Li2BeSi [P63/mmc] by DFT (PBEsol) -> E_f -0.20 eV/atom
trigonal Tl3Cu2Se3 [P3m1] by r2SCAN meta-GGA -> E_f -0.32 eV/atom
orthorhombic Cu2SiSe3 [Imm2] by r2SCAN meta-GGA -> E_f -0.35 eV/atom
rhombohedral Yb2RhAg3 [R-3m] by r2SCAN meta-GGA -> E_f -0.36 eV/atom
hexagonal ScMoC2 [P63/m] by r2SCAN meta-GGA -> E_f -0.47 eV/atom
orthorhombic La(CN2)F [Cmcm] by HSE06 hybrid DFT -> E_f -1.77 eV/atom
tetradymite-type Bi2Te2Se by rev-vdW-DF2 -> E_f -0.29 eV/atom; vs experiment: formation enthalpy = -101.6 kJ/mol (powder, 298 K, EMF of concentration cells)
tetragonal ThNi2Si2 [I4/mmm] by r2SCAN meta-GGA -> E_f -0.75 eV/atom
monoclinic LiGa2F5 [C2] by r2SCAN meta-GGA -> E_f -2.66 eV/atom
trigonal lutetium oxysulphide [P-3m1] by HSE06+D3 -> E_f -3.42 eV/atom
CaCuBi [P63mc] by DFT (PBE) -> E_f -0.49 eV/atom
Sr2(PF6)2ClF [C2] by r2SCAN meta-GGA -> E_f -3.19 eV/atom
trigonal W3O6(BO3)2 [P31m] by r2SCAN meta-GGA -> E_f -2.34 eV/atom
monoclinic dirubidium molybdate [C2/m] by r2SCAN meta-GGA -> E_f -2.27 eV/atom; vs experiment: formation enthalpy = -1493.7 kJ/mol
rhombohedral YZrCN [R3m] by r2SCAN meta-GGA -> E_f -1.35 eV/atom
monoclinic La2Pd2I [C2/m] by r2SCAN meta-GGA -> E_f -1.04 eV/atom
trigonal K2Li2Th3P4 [P3m1] by r2SCAN meta-GGA -> E_f -1.15 eV/atom
orthorhombic LiTe [Imm2] by r²SCAN+rVV10 -> E_f -0.79 eV/atom
hexagonal ThAg2 [P6/mmm] by r2SCAN meta-GGA -> E_f -0.16 eV/atom
orthorhombic VRh [Cmmm] by DFT (PBE) -> E_f -0.39 eV/atom
tetragonal caesium tetrafluoroargentate(III) [I4/mcm] by r²SCAN+rVV10 -> E_f -1.93 eV/atom
SrCaTl14 [P-6m2] by r2SCAN meta-GGA -> E_f -0.14 eV/atom
cubic Sc2TcAl [Fm-3m] by r2SCAN meta-GGA -> E_f -0.40 eV/atom
NbMoSeS2 [P21/m] by r2SCAN meta-GGA -> E_f -0.99 eV/atom